r2SCAN meta-GGA predicts that MgZn3S4 [P-4m2] has a mean atomic volume of 20.3 Å^3/atom. TASK gives rhombohedral O6 Sc2 Sn1 Zn1 [R3] (+2% [0001] uniaxial strain) a calculated minimum direct band gap of 4.697 eV. DFT-LDA gives W8NbMo [P-1] (-4.5% biaxial strain in the (001) plane) a DOS within ~0.2 eV of E_F of 0.459 states/eV per atom. DFT-LDA predicts that 1T-VTe2 [P-3m1] (-1.5% biaxial strain in the (0001) plane) has a DOS within ~0.2 eV of E_F of 0.859 states/eV per atom, a mean Fermi velocity ⟨v_F⟩ of 2.719 10⁵ m/s, a spin polarization near E_F of -0.88 % and a largest local magnetic moment (spin contribution) of 0.478 Bohr magnetons. GGA-PBEsol predicts that cubic Co4 Ir1 Nb1 [F-43m] has a DOS within ~0.2 eV of E_F of 1.592 states/eV per atom, a spin polarization near E_F of -57.30 %, a G_VRH of 108.9 GPa, an aggregate Young's modulus Y (VRH) of 285.0 GPa, an elastic modulus C11 of 391.0 GPa and an elastic modulus C12 of 177.5 GPa. GGA-PBEsol predicts that trigonal Si2 Sr1 Y1 Zn2 [P-3m1] has a DOS within ~0.2 eV of E_F of 0.478 states/eV per atom, a G_VRH of 50.22 GPa, an aggregate Young's modulus Y (VRH) of 122.0 GPa, an elastic modulus C11 of 168.5 GPa, an elastic modulus C12 of 35.00 GPa and an elastic modulus C13 of 40.60 GPa. r2SCAN0 gives orthorhombic Ge1 O4 Sr2 [Ama2] (-3% (010) biaxial strain) a calculated E_gap of 5.98 eV. PET-OMAD-S (machine-learned potential) predicts that tetragonal Se2 Si1 [I-42d] has an elastic modulus C44 of 25.23 GPa, a highest Gamma-point phonon wavenumber of the calculated cell of 440.8 cm^-1, a Poisson's ratio from the Hill-averaged bulk and shear moduli of 0.209, a longitudinal sound speed in the polycrystalline material of 3.172 km/s, a v_t (polycrystal) of 1.923 km/s and a Debye temperature Θ_D from the average sound velocity of 215.3 K. HSE06 hybrid DFT predicts that BaSr2CaTe4 [P2/m] (+0.5% biaxial strain in the (100) plane) has a calculated E_gap of 2.38 eV. r2SCAN meta-GGA predicts that cubic H1 N1 Ti1 [F-43m] (shear strain of +3% between the [001] and [110] directions) has a calculated E_gap of 0.67 eV. GGA-PBEsol predicts that cubic Al1 Li1 Pt1 Ti1 [F-43m] (remark: doubtful) has a hole effective mass m_h* harmonically averaged over directions of 1.144 m_0. r2SCAN meta-GGA predicts that orthorhombic In1 Sc1 Se2 [Amm2] has a G_VRH of 32.38 GPa, an aggregate Young's modulus Y (VRH) of 80.43 GPa, a Poisson's ratio from the Hill-averaged bulk and shear moduli of 0.242, a longitudinal sound speed in the polycrystalline material of 4.074 km/s, a v_t (polycrystal) of 2.377 km/s and a Debye temperature Θ_D from the average sound velocity of 275.9 K. HSE06 hybrid DFT gives MgZrTeO6 [P312] a calculated E_gap of 4.31 eV. AM05 predicts that monoclinic Nb1 O4 Y1 [P2/c] (at 5 GPa) has a calculated minimum direct band gap of 3.764 eV. As measured, Nb1 O4 Y1 (C2/c) at ambient pressure has a band gap of 4.1 eV (powder, absorption edge and luminescence excitation). HSE03 predicts that hexagonal Hf1 Zr2 [P6/mmm] (-1.5% biaxial strain in (0001), no Poisson relaxation) has a DOS within ~0.2 eV of E_F of 0.560 states/eV per atom, a mean Fermi velocity ⟨v_F⟩ of 3.901 10⁵ m/s, an elastic strain energy of 8.424 meV/atom and an avg. in-plane stress (+ = tension) of -4.129 GPa. r2SCAN meta-GGA predicts that orthorhombic Na1 Se1 [Immm] has a ΔE_f of -0.92 eV atom⁻¹. In the lab, Na1 Se1 (P-62m) shows a formation enthalpy of -194.2 kJ/mol. SCAN gives InVSe2 [P-6m2] (+1.5% shear strain between [0001] and [1-100]) a DOS within ~0.2 eV of E_F of 0.561 states/eV per atom and a mean Fermi velocity ⟨v_F⟩ of 3.578 10⁵ m/s. rVV10 gives rhombohedral Sc2 Se2 Te1 [R-3m] a bulk modulus K of 35 GPa. SevenNet-0 (machine-learned potential) predicts that AlNbO4 [Pnc2] (+1.6% uniaxial strain along [100]) has an elastic strain energy of 2.120 meV/atom and a σ (uniaxial, tension positive) of 4.056 GPa. PET-MAD-S 1.6 (machine-learned potential) gives BaYCuSe3 [Cmcm] (-3% biaxial strain in the (001) plane, other dimensions held) an elastic strain energy of 18.54 meV/atom and an avg. in-plane stress (+ = tension) of -4.082 GPa. AM05 predicts that tetragonal Ag1 Ga1 Pt1 Zn1 [P4mm] has a DOS within ~0.2 eV of E_F of 0.329 states/eV per atom. TM gives YInSc2Te2 [P4mm] a calculated E_gap of 0.00 eV. r2SCAN meta-GGA predicts that monoclinic La1 Na1 S4 Sr2 [P2/m] has a mean atomic volume of 26.4 Å^3/atom. GGA-PBEsol predicts that hexagonal Al1 C1 O1 Y1 [P63mc] has a lowest Γ-point phonon frequency excluding acoustic modes (imaginary reported as negative) of 101.5 cm^-1, an average ε_∞ of 7.553, a direction-averaged lattice contribution to the thermal conductivity at 300 K of 20.86 W m⁻¹ K⁻¹, a phonon thermal conductivity perpendicular to the c-axis at 300 K of 21.18 W m⁻¹ K⁻¹, an isotropic average of the lattice thermal conductivity tensor at 300 K in the absence of isotopic disorder of 20.87 W m⁻¹ K⁻¹ and a n_avg (long-wavelength limit, mean over directions) of 2.748.